Calculated properties

Within DFT-LDA, Ga2CS [#156] (+1.2% biaxial strain in the (10-10) plane) is found to have a volume per atom of 15.7 Å³/atom.
TiMoAl6 [#123] (+1% uniaxial strain along [001]) was studied in EAM (force field) (remark: doubtful: it relaxed to a cell whose proportions differ from the given one's by over 8%), where its volume per atom equals 17.1 Å³/atom.
Within rev-vdW-DF2, Ge2BiSb3Te8 [#6] (-0.75% biaxial strain in the (001) plane) is found to have a volume per atom of 31.4 Å³/atom.
Within DFT (PBEsol), Li2Sn [#225] is found to have a volume per atom of 22.8 Å³/atom.
Within SevenNet-0 (machine-learned potential), HfTi3N4 [#12] (-2.4% biaxial strain in the (100) plane) is found to have a volume per atom of 10.0 Å³/atom.
Measurements on GaSe (P-6m2) find a volume of 24.14 Å³/atom (diffraction). Within r2SCAN+D3(BJ), ε-GaSe is found to have a volume per atom of 24.5 Å³/atom.
CuV2S4 [#227] was studied in DFT (PBEsol), where its volume per atom equals 16.5 Å³/atom.
Within vdW-DF-cx, ScY2AlN4 [#65] is found to have a volume per atom of 12.6 Å³/atom.
Within DFT (PBE), Cu2Al3 [#164] (-1.6% biaxial strain in the (0001) plane) is found to have a volume per atom of 14.6 Å³/atom.
In the lab, Ni2CuSn (Fm-3m) shows a volume of 13.05 Å³/atom (diffraction). Within r2SCAN meta-GGA, Ni2CuSn [Fm-3m] is found to have a volume per atom of 12.9 Å³/atom.
Within DFT (PBE), SrGdCu10 [#191] is found to have a volume per atom of 15.8 Å³/atom.
In experiments on CuO (C2/c) at ambient pressure, the volume is 9.85 Å³/atom (diffraction). CuO [#131] (at 2 GPa) was studied in DFT (PBE), where its volume per atom equals 11.0 Å³/atom.
Within PET-MAD-S 1.6 (machine-learned potential), Y2AuCuSb4 [#115] is found to have a volume per atom of 23.6 Å³/atom.
PbZnSe2 [#156] was studied in DFT (PBEsol), where its volume per atom equals 29.0 Å³/atom.
Mn2Sb2O5 [#164] (at 1.5 GPa) was studied in rev-vdW-DF2, where its volume per atom equals 13.3 Å³/atom.
Within DFT (PBEsol), L10 NiCu (+1% uniaxial strain along [110]) is found to have a volume per atom of 10.8 Å³/atom.
IrWO5 [#38] (+1.6% biaxial strain in the (001) plane) was studied in rSCAN, where its volume per atom equals 13.5 Å³/atom.
Within SevenNet-0 (machine-learned potential), KLaRu2O6 [#123] (-2.4% uniaxial strain along [001]) is found to have a volume per atom of 12.5 Å³/atom.
C3Si7 [Imm2] was studied in DFT (PBE), where its volume per atom equals 13.7 Å³/atom.
HfZr2TiO8 [Pm] (+1% uniaxial strain along [001]) was studied in PET-MAD-S 1.6 (machine-learned potential), where its volume per atom equals 19.5 Å³/atom.
Within PBE+D3(BJ), PtSSe [C2/m] (+3% biaxial strain in the (010) plane) is found to have a volume per atom of 19.7 Å³/atom.
SrMg2Pb [#123] was studied in PET-MAD-S 1.6 (machine-learned potential), where its volume per atom equals 30.3 Å³/atom.
Measurements on unstrained LiH (Fm-3m) find a volume of 8.45 Å³/atom (diffraction). LiH [Fm-3m] (-1% biaxial strain in the (111) plane) was studied in MACE-MPA-0+D3(BJ) (machine-learned potential), where its volume per atom equals 7.3 Å³/atom.
RbAu3PI [#156] was studied in DFT (PBEsol), where its volume per atom equals 31.0 Å³/atom.
SrHfP2 [#166] was studied in revPBE, where its volume per atom equals 23.2 Å³/atom.
Within DFT (PBEsol), W2CrS6O3 [#65] is found to have a volume per atom of 23.0 Å³/atom.
Within PET-OMat-S (machine-learned potential), In3AsSb2 [#44] is found to have a volume per atom of 34.1 Å³/atom.
GeSi5C6 [P31m] was studied in GFN1-xTB (tight binding), where its volume per atom equals 11.5 Å³/atom.
Measurements on Sn (I41/amd) find a volume of 27.06 Å³/atom (298 K, diffraction). Sn [#69] was studied in rev-vdW-DF2, where its volume per atom equals 27.5 Å³/atom.
Within Stillinger-Weber (force field), Hg4SeS3 [#215] is found to have a volume per atom of 25.8 Å³/atom.
When C (P63/mmc) is measured, the volume is 5.66 Å³/atom (diffraction). Within DFT-LDA, lonsdaleite (C) [#194] is found to have a volume per atom of 5.5 Å³/atom.
In2AlGaN4 [Cm] (-1% biaxial strain in the (100) plane) was studied in GFN1-xTB (tight binding), where its volume per atom equals 14.6 Å³/atom.